formula, symmetry, case, method, remark, result, experimental value
cubic CaMgIn2, "Fm-3m, #225", -, SevenNet-0 (machine-learned potential), -, G_Hill 4.58 GPa; Young's modulus (Voigt–Reuss–Hill average) 13.17 GPa; elastic stiffness constant C11 38.27 GPa; elastic stiffness constant C12 33.92 GPa; elastic stiffness constant C44 7.50 GPa; Poisson's ratio (Hill) 0.438, -
BaHgSe2, Amm2, -, DFT-PBEsol, -, formation energy from the elements -1.17 eV/atom, -
rhombohedral Ga7P2As4Sb, "R3m, #160", -, r2SCAN+rVV10, -, formation energy from the elements -0.39 eV/atom, -
monoclinic CuPb2As3, "Cc, #9", -, PET-MAD-S 1.6 (machine-learned potential), -, atomic volume 27.5 Å³/atom, -
cubic Hf4O, "Pm-3m, #221", -, DFT-PBEsol, -, ρ(300 K) 19.5 μΩ·cm, -
trigonal HfZrS3Te, "P3m1, #156", "biaxial ε_∥ = +1.5%, (0001) plane", r2SCAN+D3(BJ), without LO-TO splitting, highest-frequency Γ mode without LO–TO splitting 321 cm-1, -
LuCoC2, Amm2, +2.25% shear strain between [001] and [010], DFT-HSE06, -, calculated band gap E_g 0.00 eV, "unstrained LuCoC2 (Amm2): band gap = 0 eV (a metal, no gap)"
hexagonal SrMgZn4, "P6/mmm, #191", -, DFT-r2SCAN, -, atomic volume 20.5 Å³/atom, -
NbCoSn, F-43m, -, DFT-PBEsol, -, formation energy from the elements -0.39 eV/atom, -
rhombohedral Sc2Te3, "R-3c, #167", -, MVS, -, reciprocal of the direction-averaged inverse hole effective mass 0.218 m_0, -
tetragonal Li2InBS4, "I-4, #82", -, MACE-MPA-0+D3(BJ) (machine-learned potential), -, formation energy from the elements -0.94 eV/atom, -
tetragonal Nb2Mo2VCr3C4, "I4mm, #107", -, DFT-r2SCAN, -, density of electronic states g(E) within roughly 0.4 eV on either side of the Fermi level 0.611 states/eV per atom; highest phonon frequency at q = 0 for the cell used in the calculation 699.6 cm-1; alloy formation enthalpy from the P4mm parent compounds NbMoCr2C2 and NbMoV2C2 -14.69 meV/atom, -
monoclinic Ta9Sn2Pb, "C2/m, #12", "-3.6% biaxial strain in (100), no Poisson relaxation", DFT-PBEsol, -, calculated band gap E_g 0.00 eV, -
rhombohedral LaCuGa2, "R-3m, #166", -, DFT-PBEsol, -, minimum optical phonon frequency ω_min at the Γ point (imaginary modes negative) 94.37 cm-1; 300 K lattice-scattering resistivity in the basal plane 22.94 μΩ·cm; c-axis ρ_e-ph at 300 K 51.58 μΩ·cm; λ_e-ph 0.480; electron mean free path (EMFP) at 300 K 5.709 nm, -
monoclinic La3YSe8, "Cm, #8", -, WC, doubtful, conduction-band effective mass 0.33 m_0, -
In2Al2PSb3, R3m, -2% biaxial strain in the (0001) plane, DFT-r2SCAN, -, density of electronic states g(E) within roughly 0.2 eV on either side of the Fermi level 0.032 states/eV per atom; ΔE vs. the undeformed cell 8.378 meV/atom; avg. in-plane stress (+ = tension) -2.322 GPa, -
PbSiO4, P2/c, on the lattice of SnSiO4, r2SCAN+rVV10, -, calculated minimum direct band gap 2.144 eV, -
BaZrAs2O8, C2/m, -, HSE12+SOC, -, calculated minimum direct band gap 6.374 eV, -
hexagonal CaNi2Ga, "P63/mmc, #194", -, PET-OMat-S (machine-learned potential), -, elastic stiffness constant C44 15.26 GPa; Poisson's ratio (Hill) 0.294; polycrystalline longitudinal sound velocity 4.417 km/s; polycrystalline transverse sound velocity 2.385 km/s; Debye temperature from elastic wave velocities 302.8 K, -
K3NaMoWO8, P3m1, -, DFT-HSE06, -, atomic volume 17.6 Å³/atom, -
hexagonal ZrAgIn, "P63/mmc, #194", -, DFT-r2SCAN, -, minimum optical phonon frequency ω_min at the Γ point (imaginary modes negative) 50.77 cm-1, -
rhombohedral PbZrO3, "R-3c, #167", -, DFT-HSE06, -, formation energy from the elements -2.57 eV/atom, -
monoclinic Sr3CaSe8, "P2, #3", -, PET-OMat-S (machine-learned potential), -, polycrystalline transverse sound velocity 1.769 km/s; Debye temperature from elastic wave velocities 191.3 K, -
RuNiRh, I4mm, -, DFT-PBEsol, -, elastic stiffness constant C13 213.7 GPa; elastic stiffness constant C33 380.2 GPa; elastic stiffness constant C44 185.3 GPa; directionally averaged bare plasma frequency 6.640 eV; in-plane Drude plasma frequency 6.995 eV; unscreened plasma frequency along c 5.865 eV, -